{"compound": "ordered Ga0.25Al0.75N", "space_group": "P-43m", "method": "vdW-DF2", "atomic volume [Å3/atom]": 11.3}
{"compound": "Sn2GePb5", "space_group": "Cmm2", "method": "HSEsol+SOC", "atomic volume [Å3/atom]": 36.2}
{"compound": "ordered Sn0.5Ge0.25Si0.25", "space_group": "C2", "system": "+1.2% uniaxial deformation along [100]", "method": "r2SCAN", "atomic volume [Å3/atom]": 27.8}
{"compound": "CdAgCu", "space_group": "I4mm", "method": "LDA", "atomic volume [Å3/atom]": 15.3}
{"compound": "InHI", "space_group": "Immm", "method": "PBEsol", "atomic volume [Å3/atom]": 28.7}
{"compound": "InGa2", "space_group": "I4/mmm", "method": "AM05", "atomic volume [Å3/atom]": 20.5}
{"compound": "CaPN", "space_group": "P2_1/m", "method": "r2SCAN", "atomic volume [Å3/atom]": 16.7}
{"compound": "A15 Nb3Si", "space_group": "Pm-3n", "method": "PET-MAD-S 1.6 (machine-learned potential)", "atomic volume [Å3/atom]": 16.7, "lab value": "Nb3Si (Pm-3m): volume = 18.79 Å³/atom (diffraction)"}
{"compound": "RhCoAl2", "space_group": "Fm-3m", "method": "BEEF-vdW", "atomic volume [Å3/atom]": 12.7}
{"compound": "NaSr2AcTe4", "space_group": "P2/m", "method": "r2SCAN", "atomic volume [Å3/atom]": 37.4}
{"compound": "černýite (Cu2CdSnS4)", "system": "+3.6% uniaxial deformation along [100]", "method": "BEEF-vdW", "atomic volume [Å3/atom]": 22.5}
{"compound": "InGa2N3", "space_group": "Imm2", "method": "LDA", "atomic volume [Å3/atom]": 12.3}
{"compound": "Hf2GaC", "space_group": "P6_3/mmc", "method": "MACE-MPA-0 (machine-learned potential)", "atomic volume [Å3/atom]": 16.4}
{"compound": "MoZr2C3", "space_group": "P3m1", "method": "r2SCAN", "atomic volume [Å3/atom]": 15.1}
{"compound": "InGaPAs", "space_group": "P3m1", "method": "LDA", "atomic volume [Å3/atom]": 23.3}
{"compound": "Ag4CaBi2", "space_group": "R-3m", "method": "r2SCAN+D3(BJ)", "atomic volume [Å3/atom]": 22.7}